When sulfur on the oxygen site (SO) in monoclinic Sn<sub>2</sub>OF<sub>5</sub> in C2/m, no. 12 (1 in every 4 substituted) is calculated with SevenNet-l3i5 (machine-learned potential), the substitution energy E<sub>sub</sub> is 3.0 eV. We ran HSE06 on shandite-type Rh<sub>3</sub>In<sub>2</sub>S<sub>2</sub> and found that its density of states N(E) averaged over approximately E<sub>F</sub> ± 0.4 eV is 0.305 states/eV per atom, its G<sub>VRH</sub> is 57.19 GPa, its polycrystalline Young's modulus (Hill) is 146.7 GPa, its C11 is 216.7 GPa, its C12 is 77.87 GPa and its C13 is 64.57 GPa. We ran r2SCAN on a neutral selenium-site vacancy (VSe) in trigonal Pb<sub>2</sub>SnSe<sub>2</sub>Te in P-3m1, no. 164 (24-atom supercell, referenced to the pure elements) and found that its defect formation energy is 2.4 eV. We ran LDA on a neutral oxygen-site vacancy (VO) (site 1 of 4) in triclinic KSO<sub>4</sub> in P-1, no. 2 (24 atoms per supercell) and found that its calculated widest DOS gap near the Fermi level E<sub>F</sub> is 3.574 eV and its calculated occupied-unoccupied gap is 3.574 eV. When the (100) surface plane of orthorhombic RbBaBr<sub>3</sub> in Pmmn, no. 59 (film 9.8 angstroms in thickness) is calculated with r2SCAN, the valence band maximum below the vacuum level is 6.2 eV. We ran SCAN on a neutral zirconium-site vacancy (VZr) in trigonal Hf<sub>2</sub>ZrC<sub>3</sub> in P-3m1, no. 164 (36-atom supercell, referenced to the pure elements) (remark: doubtful: it includes the strain energy of another functional's geometry) and found that its defect formation energy is 9.8 eV. We ran SevenNet-l3i5+D3(BJ) (machine-learned potential) on triclinic Cd<sub>8</sub>O<sub>2</sub>Se<sub>5</sub>S in P1, no. 1 and found that its polycrystalline shear wave velocity is 1.442 km s⁻¹ and its Debye characteristic temperature from elastic data is 167.1 K. We ran HSE06 on the (100) surface of W2Mo8Cr in C2/m (15.3 Å film) and found that its density of states N(E) averaged over approximately E<sub>F</sub> ± 0.2 eV is 0.494 states/eV per atom. We ran r2SCAN on a neutral tungsten antisite on the palladium site (WPd) in cubic WPd<sub>12</sub> in Im-3, no. 204 (26 atoms per supercell) and found that its density of states N(E) averaged over approximately E<sub>F</sub> ± 0.4 eV is 0.850 states/eV per atom. We ran LDA on cadmium on the zinc site (CdZn) in tetragonal Mg<sub>5</sub>AgZn<sub>2</sub> in I4/mcm, no. 140 (25% Cd-doped) and found that its density of states N(E) averaged over approximately E<sub>F</sub> ± 0.4 eV is 0.339 states/eV per atom. When hexagonal YbPt<sub>2</sub>B in P6<sub>2</sub>22, no. 180 is calculated with r2SCAN, the calculated band gap is 0.0 eV. We ran HSE06 on the (001) surface plane of orthorhombic Sc<sub>2</sub>ZrN<sub>3</sub> in Immm, no. 71 (film 19.1 angstroms in thickness) (remark: doubtful: it includes the strain energy of another functional's geometry) and found that its surface energy is 2.8 J m-2. We ran r2SCAN+D4 on tetragonal Cs<sub>3</sub>CdCl<sub>5</sub> in I4/mcm, no. 140 and found that its calculated widest DOS gap near the Fermi level E<sub>F</sub> is 4.161 eV and its calculated occupied-unoccupied gap is 4.161 eV. When monoclinic AlGaSeSTe in Cc, no. 9 is calculated with r2SCAN, the median of the optical transition energies is 5.758 eV and the energy relative to the composition-weighted average of Ga<sub>2</sub>SeSTe and Al<sub>2</sub>SeSTe in their Cc forms is 8.677 meV/atom. We ran PBEsol on monoclinic Y<sub>2</sub>IrNi in P2<sub>1</sub>/m, no. 11 and found that its mean atomic volume is 20 Å³/atom. We ran MACE-MPA-0 (machine-learned potential) on the (100) surface plane of monoclinic Ca<sub>3</sub>PdZn<sub>8</sub> in C2/m, no. 12 (film 4.4 angstroms in thickness) and found that its surface energy is 0.7 J m-2. We ran HSEsol on a neutral La-on-Al antisite in La2Rh3Al in R-3m (24-atom cell) and found that its density of states N(E) averaged over approximately E<sub>F</sub> ± 0.4 eV is 0.390 states/eV per atom. We ran r2SCAN+D4 on a sheet of MgBi2F12 in P-1 (2 layers) and found that its valence band maximum below the vacuum level is 11.1 eV. When the (010) surface plane of orthorhombic ordered W<sub>0.5</sub>Mo<sub>0.5</sub>Ge<sub>2</sub> in Cmmm, no. 65 (film 12.3 angstroms in thickness) is calculated with HSE06, the calculated band gap is 0.0 eV. When the (110) surface plane of monoclinic V<sub>3</sub>W<sub>6</sub>Cr<sub>2</sub> in C2/m, no. 12 (film 12.7 angstroms in thickness) is calculated with PET-OMat-S (machine-learned potential), the surface energy is 3.2 J m-2. We ran HSE06 on the (010) surface plane of monoclinic Sr<sub>4</sub>Ca<sub>3</sub>Au<sub>2</sub> in C2/m, no. 12 (film 6.2 angstroms in thickness) and found that its WF is 2.7 eV. We ran BEEF-vdW on orthorhombic NbTa<sub>4</sub>Mo<sub>4</sub> in Imm2, no. 44 and found that its formation enthalpy is -0.1 eV/atom. We ran rev-vdW-DF2 on an isolated sheet of monoclinic NbMoSe<sub>2</sub>Te<sub>2</sub> in Cm, no. 8 (1-layer-thick film) (remark: doubtful) and found that its WF is 5.1 eV. We ran PET-OMat-S (machine-learned potential) on monoclinic MoGaO<sub>3</sub> in C2/c, no. 15 (remark: not the ground state) and found that its mean atomic volume is 14 Å³/atom. When the (010) surface of AgGaO2 in Pna21 (10.6 Å film) is calculated with r2SCAN+rVV10+SOC, the calculated band gap is 0.7 eV. Measurements on bulk AgGaO2 (Pna21) find a band gap of 2.2 eV (powder). When the (001) surface plane of tetragonal Pd<sub>4</sub>As in P-42<sub>1</sub>c, no. 114 (film 5.7 angstroms in thickness) is calculated with HSEsol, the density of states N(E) averaged over approximately E<sub>F</sub> ± 0.2 eV is 0.348 states/eV per atom. We ran r2SCAN on tetragonal Cs<sub>5</sub>AuBr<sub>4</sub> in I4/mmm, no. 139 and found that its calculated E<sub>g</sub> (direct) is 3.095 eV. When the (010) surface plane of orthorhombic GaO in Immm, no. 71 (film 4.0 angstroms in thickness) is calculated with HISS, the calculated E<sub>g</sub> (direct) is 4.324 eV. When trigonal Ca<sub>2</sub>PbI<sub>6</sub> in P-31m, no. 162 is calculated with rVV10, the electron effective mass is 0.80 m0. When palladium on the gold site (PdAu) (site 1 of 2) in tetragonal Au<sub>3</sub>Ag<sub>12</sub>Cu in P4/mmm, no. 123 (1 in every 6 substituted) is calculated with r2SCAN, the substitution energy E<sub>sub</sub> is 0.0 eV. We ran r2SCAN on indium on the copper site (InCu) in chalcopyrite CuGaTe<sub>2</sub> in I-42d, no. 122 (1 in every 8 substituted) and found that its unit-cell edge length a is 6.114 Å, its unit cell dimension c is 12.20 Å, its average nearest-neighbor distance at the 4-coordinate dopant site is 2.893 Å and its per-atom volume change ΔV/V<sub>0</sub> is 4.301 %. When Ga substituting for Al (site 1 of 3) in CuAl5 in P4/mmm (1 in 20) is calculated with SCAN+rVV10 (remark: doubtful: it includes the strain energy of another functional's geometry), the substitution energy E<sub>sub</sub> is -0.1 eV.